ilmenite-type zinc metastannate, (0001) plane strained biaxially by -3% by HSE => calculated smallest direct gap 3.619 eV; vs lab value: unstrained ZnSnO3 (R-3): band gap = 3.7 eV (powder, optical absorption)
Al2O3 (alumina) (space group Pbcn) by HSE => calculated band gap 7.6 eV; vs lab value: Al2O3 (α, R-3c): band gap = 8.8 eV (300 K)
Pb3Si5Ge8 (space group R3m) by GGA-PBEsol => bulk modulus 58 GPa
V2Cr3 (space group I4/mmm) by HSE => calculated band gap 0.0 eV
CdCuOS (space group P4/nmm), (100) plane strained biaxially by +1.5% by GGA-PBEsol (remark: without LO-TO splitting) => highest zone-center phonon 587 cm⁻¹
AgZn2AlSe2S2 (space group Fmm2) by r2SCAN+D3(BJ) => electron effective mass 0.19 electron masses
BaPtZnIn (space group R3m), uniaxial [0001] strain of -0.75% by PET-OMAD-S (machine-learned potential) => lowest optical phonon at the zone centre (negative if imaginary) 59.44 cm⁻¹
MgTi5 (space group P-6m2), at 15 GPa by HSE => density of states within about 0.2 eV of the Fermi level 0.483 states/eV per atom